Computed values

| Formula | Space group | System | Functional | Remark | Result | lab value |
|---|---|---|---|---|---|---|
| half-Heusler ScPdSb | - | +1.5% biaxial strain in the (001) plane | DFT (PBEsol) | - | computed E_gap 0.2 eV | unstrained ScPdSb (F-43m): band gap 0.23 eV |
| orthorhombic TiCuB | Cmcm | -2.25% biaxial strain in the (001) plane | DFT (PBEsol) | without LO-TO splitting | highest-frequency Γ mode without LO–TO splitting 840 cm⁻¹ | - |